Simulation summary

## CsLaIn2Br6 in R3
r2SCAN+rVV10 results
average volume per atom: 39.1 Å3/atom

## MoFeB in Pmma
r²SCAN results
average volume per atom: 10.5 Å3/atom

## hexagonal gallium(III) selenide in #178
r2SCAN+rVV10 results
average volume per atom: 24.8 Å3/atom
experiment: Ga2Se3 (Cc): volume = 24.56 Å³/atom (diffraction)

## orthorhombic Au3 Zn1 in #64
r²SCAN results
average volume per atom: 16.6 Å3/atom
experiment: volume = 16.26 Å³/atom (diffraction)